DFT results

* Mo3S2Se6W (space group Cm), -1.5% biaxial strain in the (100) plane: GFN1-xTB (tight binding) (remark: doubtful: it relaxed to a cell whose proportions differ from the given one's by over 8%) theoretical band gap 1.17 eV
* CuCrS2 (space group R3m), +2% biaxial strain in the (0001) plane: HSE06 maximum local spin moment 3.082 μ_B [measured: unstrained CuCrS2 (R3m): ordered moment 2.37 μB (for Cr, by neutron diffraction)]
* FeH2Ti (space group Cmmm), -2.4% biaxial strain in the (001) plane: GGA-PBE DOS near EF (about ±0.2 eV) 0.662 states/eV per atom, maximum local spin moment 0.000 μ_B, strain energy Es 8.688 meV/atom, mean in-plane stress σ∥ (positive = tensile) -9.290 GPa
* Mo3N4Nb (space group Cmmm): GGA-PBEsol DOS near EF (about ±0.2 eV) 0.615 states/eV per atom
* SnZn (space group Pbca): GGA-PBEsol formation energy per atom 0.12 eV atom⁻¹
* AuInSe4Zn2 (space group I-42m): PET-OMAD-S (machine-learned potential) (remark: without LO-TO splitting) maximum zone-center phonon frequency (no LO-TO splitting) 216 cm^-1
* Mo4S3Se5 (space group Pm): PBE+D3(BJ) atomic volume 18.9 Å³/atom
* Ag3LiO2 (space group Ibam), -1% biaxial strain in the (001) plane: GGA-PBE electron band mass 1.23 mₑ
* HfMoN2 (space group P-3m1): PET-MAD-S 1.6 (machine-learned potential) elastic tensor component C44 204.1 GPa, Poisson's ratio νH in the Hill approximation 0.261, polycrystalline longitudinal elastic wave velocity vl 6.420 km/s, transverse elastic wave velocity in the polycrystal 3.653 km/s, Debye characteristic temperature from elastic data 542.4 K
* BMn3Sc3 (space group Fd-3m): GGA-PBE atomic volume 16.5 Å³/atom
* SrTl (space group Pm-3m), +2.4% biaxial strain in the (001) plane: MACE-MPA-0 (machine-learned potential) lowest zone-centre optic mode frequency (negative when imaginary) 76.35 cm^-1
* PbSe2Zn (space group P3m1): GGA-PBEsol atomic volume 29.0 Å³/atom
* CoNiSi2 (space group P21), -2% uniaxial strain along [100]: revPBE DOS near EF (about ±0.2 eV) 0.399 states/eV per atom
* InTe (space group Pm-3m): r²SCAN (remark: doubtful) DOS near EF (about ±0.2 eV) 0.531 states/eV per atom, relative energy E_rel (reference: I4/mcm structure) 276.3 meV/atom
* HfNbO4 (space group Pc): GGA-PBEsol (remark: doubtful: it includes the strain energy of another functional's geometry) formation energy per atom -3.02 eV atom⁻¹
* Cl8HfZr (space group P2), +1.5% biaxial strain in the (001) plane, other dimensions held: PBE0@PBE theoretical lowest direct bandgap 6.045 eV
* Si7Sn (space group P-43m), on the lattice of GeSi7: MACE-MPA-0 (machine-learned potential) bulk modulus B 108 GPa
* Al2AsP (space group Pmn21): PET-OMat-S (machine-learned potential) G_VRH 43.59 GPa, polycrystalline Young's modulus (Hill) 109.6 GPa, Poisson's ratio νH in the Hill approximation 0.257, Vickers hardness (empirical model) 6.581 GPa, polycrystalline longitudinal elastic wave velocity vl 6.666 km/s, transverse elastic wave velocity in the polycrystal 3.813 km/s
* As2HgNa4 (space group R-3m), on the lattice of Na4HgP2: r²SCAN εs 8.6
* K2NbO6Ta (space group P4/mmm), +4.5% uniaxial strain along [100]: LDA atomic volume 12.7 Å³/atom
* AlGaRu2 (space group Fm-3m): PET-OMat-S (machine-learned potential) lowest zone-centre optic mode frequency (negative when imaginary) 144.1 cm^-1
* HfO4Ti (space group Pc), on the lattice of HfZrO4: GGA-PBEsol theoretical lowest direct bandgap 2.848 eV
* Ge3Si5 (space group Cmm2), +1.6% uniaxial strain along [010], other dimensions held: MACE-MPA-0 (machine-learned potential) strain energy Es 2.437 meV/atom, σ (uniaxial, tension positive) 2.239 GPa
* SnSSe (space group Cm): PBE+D3(BJ) theoretical lowest direct bandgap 0.919 eV